Computed values

vdW-DF-C09 predicts that HfZrTaNb₂N₅ [Imm2] (+3.6% [001]/[100] shear strain) has a calculated band gap of 0.0 eV.
PET-OMat-S (machine-learned potential) gives Sb₈Se₃Te [P3m1] (-3.6% isotropic strain within the (0001) plane) (remark: doubtful: it relaxed to a cell whose proportions differ from the given one's by over 8%) a volume of 29 Å³/atom.
DFT-PBEsol predicts that zirconium titanate (ZrTiO₄) [Cm] (-0.8% [010] uniaxial strain) (remark: doubtful) has a hole mass (harmonic mean over directions) of 4.677 m_e.
DFT (LDA) gives Mn₃FeNi₁₂ [P4/mmm] (+4.5% isotropic strain within the (001) plane) a volume of 11 Å³/atom.
DFT-r2SCAN gives antiperovskite Co3SnC [Pm-3m] (-2.4% biaxial strain in the (001) plane) a magnetic moment of 0.6 μB/atom.
DFT-PBE predicts that Ni3RhAl4 [Im-3m] has a lowest optical phonon at the zone centre (negative if imaginary) of 110.1 cm⁻¹.
DFT-PBE predicts that 4H-silicon carbide (+1% [0001] uniaxial strain) has a lattice constant a of 3.092 Å, a lattice constant c of 10.23 Å, a density of 3.145 g/cm³, a mean distance to the nearest neighbour of 1.897 Å, a shortest distance from C to its first shell of neighbours of 1.896 Å and a longest distance from C to its first shell of neighbours of 1.919 Å. When unstrained SiC (4-layer polytype, P63mc) is measured, the density is 3.2 g/cm³ (ceramic, sintered, mixed 4H/6H, powder with 1.69 wt% O). When unstrained SiC (4H, P63mc) is measured, a = 3.08 Å (may contain about 1 at% Al, X-ray diffraction).
HSE06@PBE gives MgCdZnTe3 [P3m1] (-0.5% biaxial strain in the (0001) plane) a calculated band gap of 1.7 eV.
PET-OMat-S+D3(BJ) (machine-learned potential) gives fluorite CdF2 [Fm-3m] (+0.8% biaxial strain in the (111) plane) a volume of 14 Å³/atom. Experiment gives unstrained CdF2 (Fm-3m) a volume of 13.03 Å³/atom (diffraction).
DFT-r2SCAN gives Mn₂SnS₄ [Cmmm] (+2.4% isotropic strain within the (001) plane) a magnetic moment of 0.0 μB/atom.
HSE06@PBE gives fluorite-type lead difluoride (+1.5% isotropic strain within the (111) plane) a calculated band gap of 5.7 eV. Experimentally, unstrained PbF2 (CaF2 type, Fm-3m) has a band gap of 5.0 eV (approximate).
r2SCAN+D3(BJ) predicts that a sheet of CdZnCl4 (on the lattice of MgZnCl4) has a calculated smallest direct gap of 5.027 eV.
mBJ predicts that Mg₂CdZnSe₄ [R3̄m] has a calculated band gap of 1.6 eV.
MACE-MPA-0 (machine-learned potential) predicts that HfNbTi2O8 [C2/m] has a bulk modulus of 185 GPa.
DFT (LDA) predicts that Hf2ZrTaSe8 [P2/m] (+0.5% uniaxial strain along [010]) (remark: doubtful) has a density of states within about 0.4 eV of the Fermi level of 0.280 states/eV per atom.
revTPSS predicts that MgSnPAs [R3m] (remark: doubtful: it includes the strain energy of another functional's geometry) has a formation energy of -0.2 eV/atom.